Simulation summary

Ti2BiNaO6 (Cmm2), in the unit cell of NaBiSn2O6
functional: GGA-PBEsol
computed minimum direct energy gap: 2.249 eV
experimental value: unstrained Bi0.5Na0.5TiO3 (rhombohedral perovskite, R3c): band gap = 3.3 eV

Be2Si2NAs3 (C2)
functional: DD-r2SCANH
computed minimum direct energy gap: 1.594 eV
optical transition energy (median): 5.425 eV

C8H26Al2N4 (P-1)
functional: HSE06+D3(BJ)
computed minimum direct energy gap: 5.120 eV
reciprocal of the direction-averaged inverse hole effective mass: 2.818 m_0

AuNa3S2 (R32)
functional: HSE
computed minimum direct energy gap: 3.272 eV
reciprocal of the direction-averaged inverse hole effective mass: 1.582 m_0

BiLaKCsTe4 (P2/m)
functional: sX-LDA
computed minimum direct energy gap: 1.842 eV

Bi2NiRuTi2 (I-42d), in the unit cell of Zr2RuNiBi2
functional: LC-ωPBE
computed minimum direct energy gap: 4.363 eV
G_Hill: 50.18 GPa
Hill-averaged Young's modulus: 129.8 GPa
C11: 188.9 GPa
C12: 61.13 GPa
C13: 62.60 GPa

Ba2LaTaO6 (R-3), +1.5% uniaxial strain along [1-100], other dimensions held
functional: evGW0@r2SCAN
computed minimum direct energy gap: 5.489 eV

C8H18N2O4 (C2/m), pressurized to 4.5 GPa
functional: HSE12
computed minimum direct energy gap: 6.947 eV

BiSb3P4Te4 (P1)
functional: B3PW91
computed minimum direct energy gap: 1.242 eV

C4H12I4N2 (P-1)
functional: rVV10
computed minimum direct energy gap: 1.587 eV

ZrS2I2 (P-1)
functional: ωB97X
computed minimum direct energy gap: 6.832 eV

C2H6N10O2 (P-1), pressurized to 6 GPa
functional: HSE06+D3(BJ)
computed minimum direct energy gap: 4.381 eV

NbTa3O10 (Cm), +1.6% equibiaxial strain in (001), other strain components zero
functional: GW (G0W0@r2SCAN)
computed minimum direct energy gap: 3.086 eV

stannite Cu2HgSiTe4 (I-42m), at 3 GPa
functional: GW (G0W0@r2SCAN)
computed minimum direct energy gap: 0.805 eV

Mg2SnGeP4 (I-4)
functional: r²SCAN
computed minimum direct energy gap: 1.902 eV

delafossite ScCuO2 (R-3m), +1.5% biaxial strain in the (11-20) plane
functional: HSE
computed minimum direct energy gap: 3.724 eV
strain energy Es: 5.553 meV per atom
avg. in-plane stress (+ = tension): 4.871 GPa
experimental value: unstrained ScCuO2 (3-layer polytype, R-3m): optical gap = 3.88 eV (powder, UV-vis absorption spectra)

Cd5Hg2S7 (I-4m2)
functional: r²SCAN
computed minimum direct energy gap: 0.848 eV

BaSr2Ti3O9 (P4/mmm), -0.5% biaxial strain in the (100) plane
functional: r²SCAN
computed minimum direct energy gap: 2.530 eV

AlInCu2S2TeSe (P1)
functional: GGA-PBEsol
computed minimum direct energy gap: 0.535 eV

Zn3InAlS6 (R3), on the lattice of Zn3InAlSe6
functional: HSE
computed minimum direct energy gap: 2.654 eV
reciprocal of the direction-averaged inverse hole effective mass: 1.027 m_0

C28H14I2N4 (P-1)
functional: HSE06+D3(BJ)
computed minimum direct energy gap: 0.328 eV

Mo2Ba3O9 (R-3m)
functional: GW (G0W0@r2SCAN)
computed minimum direct energy gap: 3.620 eV

AgBr3 (R-3m)
functional: HSE
computed minimum direct energy gap: 1.560 eV

C10H2I2O2S2 (P21/c), at 1.5 GPa
functional: optB88-vdW
computed minimum direct energy gap: 0.722 eV

CsY2TlTe4 (P-6m2), +1.2% biaxial strain in the (0001) plane
functional: r²SCAN
computed minimum direct energy gap: 2.249 eV

Ba4AsBr5 (Immm)
functional: HSE
computed minimum direct energy gap: 2.283 eV

Sn3MgO4 (P4mm), pressurized to 1 GPa
functional: HSE
computed minimum direct energy gap: 2.395 eV

C18H12N4 (P-1), at 1 GPa
functional: HISS
computed minimum direct energy gap: 2.475 eV

Pb5Mg2S5Se2 (Cm)
functional: GLLB-SC
computed minimum direct energy gap: 1.595 eV

CdInLaTeSe2 (Pm), in the unit cell of LaInZnTeSe2
functional: rev-vdW-DF2
computed minimum direct energy gap: 1.294 eV

Sn2Ge5Se3Te4 (Cm), biaxially strained by +3% in the (100) plane
functional: r2SCANh
remark: doubtful
computed minimum direct energy gap: 0.587 eV

C4H12F4O2S2Pb2 (P-1), pressurized to 4.5 GPa
functional: HSE
computed minimum direct energy gap: 5.195 eV
reciprocal of the direction-averaged inverse hole effective mass: 2.904 m_0